DFT results

Formula, Space group, measured, Method, Remark, Result
IrZn₂Si, "P6₃/mmc, No. 194", -, r2SCAN meta-GGA, -, bare Drude plasma energy 5.70 eV; lowest of the three principal unscreened plasma energies 2.59 eV; lowest plasmon energy ħω_pl 18.14 eV; percentage of solar radiation absorbed by an opaque slab 50 %; T_vis of a 10 nm film 38 %; width of the hyperbolic region 0.26 eV
Y₇Ni₂Se₂, "Imm2, No. 44", -, r2SCAN meta-GGA, -, Curie–Weiss temperature 45 K
NdCuO2, R-3m, optical gap = 3.14 eV (powder), HSE06 hybrid DFT, 4f levels left out, calculated band gap 3.78 eV
La₈CoRh₅, "I4̄, No. 82", -, r2SCAN meta-GGA, -, V/N 25.6 Å3/atom
Ag₂Zn₂Ga₅, "P1̄, No. 2", -, r2SCAN meta-GGA, -, plasma frequency ωp 6.62 eV; root-mean-square Fermi velocity 10.6 ×10⁵ m/s; resistivity–mean free path product (ρλ) 12.7 ×10⁻¹⁶ Ω m²; minimum unscreened plasma frequency 5.04 eV; maximum Drude plasma frequency 7.86 eV; figure of merit ρλ along the optimal transport axis 9.62 ×10⁻¹⁶ Ω m²
Sc2FeRu3, R-3m, -, r2SCAN meta-GGA, "metallic, and in good metals electrons carry most of the heat", K/μ 3.32; vl 5.63 km s⁻¹; shear-wave speed cs 2.61 km s⁻¹; Debye velocity 2.94 km s⁻¹; θD 349 K; minimum lattice contribution to the thermal conductivity 0.96 W/(m K)
Ti₄Ru₃Ga, "P4/mmm, No. 123", -, r2SCAN meta-GGA, -, shortest Ti–Ru bond length 2.63 Å; shortest Ti–Ga bond length 2.72 Å
Zr3Ta4, I4/mmm, -, r2SCAN meta-GGA, -, mean Bader effective charge QB of Zr 0.67 e; mean Bader effective charge QB of Ta -0.50 e
BaZn₂Sn₂O₇, "I4/mmm, No. 139", -, r2SCAN meta-GGA, -, VB1–VB2 splitting 0.00 eV
Lu₇Te, "Cmcm, No. 63", -, r2SCAN meta-GGA, -, 450 nm reflectance 49 %; 550 nm reflectance 48 %; 633 nm reflectance 52 %; 650 nm reflectance 52 %
Rb2LiCaBr5, Cmc21, -, r²SCAN+rVV10, -, shortest Li–Br bond length 2.43 Å; shortest Ca–Br bond length 2.82 Å; shortest Rb–Br bond length 3.31 Å
IrBiSb, "P2₁/c, No. 14", -, r2SCAN meta-GGA, -, L* (CIELAB colour) 76; redness (a*) 1; CIE 1976 b* coordinate -2; CIELAB chroma C* 2
CsKHgO₂, "I4mm, No. 107", -, r2SCAN meta-GGA, -, modulus of the potassium nuclear quadrupole coupling e²Qq/h 2.13 MHz; highest pure quadrupole resonance frequency of potassium 1.07 MHz
Cs₂ZrBr₂F₄, "I4/mmm, No. 139", -, r²SCAN+rVV10, -, E_f -3.09 eV/atom
BaAuSe₂, "P4mm, No. 99", -, r²SCAN+rVV10, -, Re εr at 633 nm wavelength 1.2; imaginary part of the dielectric constant at a wavelength of 633 nm 6.9
LaRhIrGe₂, "I4̄m2, No. 119", -, r2SCAN meta-GGA, -, electric field gradient Vzz at Ge 5.79 ×10²¹ V/m²; asymmetry parameter of the electric field gradient at Ge 0.21; modulus of the germanium nuclear quadrupole coupling e²Qq/h 27.5 MHz; highest pure quadrupole resonance frequency of germanium 4.56 MHz